DFT results

Formula, Symmetry, System, Theory, Remark, Result, observed
TiO2-II, Pbcn, interstitial F, the study of a defect in HSE06 (with r2SCAN's lattice and size correction), -, "donor ionisation energy EC − ED calculated with HSE06 1.81 eV; EA − E_VBM of the defect (HSE06) 2.40 eV; min(ET − EV, EC − ET) for the deepest defect level in HSE06 1.81 eV", -
orthorhombic Hf₃CSb, Cmcm, -, DFT-r2SCAN, -, computed VBM–CBM gap 0.00 eV, -
Sc2MgO, P63/mmc, (10-10) surface, r2SCAN+rVV10, -, electron work function 3.49 eV, -
TbCu2Ga2, P4/nmm, -, DFT-r2SCAN, 4f moments left out, net magnetization 0.00 μ_B/atom, -
hexagonal CaMgNi₃B, P6/mmm, -, r2SCAN+rVV10, -, incompressibility 106 GPa, -
trigonal barium tetragermanate, P321, neutral oxygen vacancy (V_{O}), DFT-HSE06, -, change in net spin moment caused by a single vacancy 0.00 μB, -
orthorhombic K₂ZnSe₂, Ibam, -, DFT-HSE06, -, computed minimum direct band gap 3.21 eV, "band gap 3.4 eV (powder, diffuse reflectance)"
La2Al7, C2/m, -, DFT-r2SCAN, -, formation energy -0.38 eV per atom, -
monoclinic Ge₃AsP₂, C2/m, -, r2SCAN+rVV10, -, net magnetization 0.00 μ_B/atom, -
Sr2MnAs2, Cmc21, -, DFT-r2SCAN, -, maximum local moment m_max 4.16 μB; μ0M 0.00 T; energy change from FM to the most stable non-FM ordering -72 meV per magnetic atom, -
Ta6Nb3Ru, P21/m, (10-2) surface, DFT-r2SCAN, -, surface energy σ 2.55 J m-2, -
rhombohedral Ca₂Mn₂Ni₁₅, R-3m, -, DFT-r2SCAN, -, incompressibility 144 GPa, -
monoclinic YNi₃Si₂, C2/m, -, DFT-r2SCAN, the magnetic order is undecided, maximum local moment m_max 0.26 μB; μ0M 0.04 T; spin polarization ratio at the Fermi energy (absolute value) 0.00 %; energy change from FM to the most stable non-FM ordering 2 meV per magnetic atom, -
orthorhombic Ti₄Zn₃Al, Pmmm, -, r2SCAN+rVV10, -, formation energy -0.31 eV per atom, -
Cu3Ga, P63/mmc, -, DFT-r2SCAN, -, calculated density 8.92 g/cm³; energy relative to competing phases -4 meV per atom; atomisation energy per atom 3.73 eV per atom; DOS(EF) 0.30 per eV per atom, -
monoclinic Ag₂In₂GeS₆, Cc, -, DD-r2SCANH with spin-orbit coupling, -, computed VBM–CBM gap 2.37 eV, band gap 2.3 eV (monoclinic)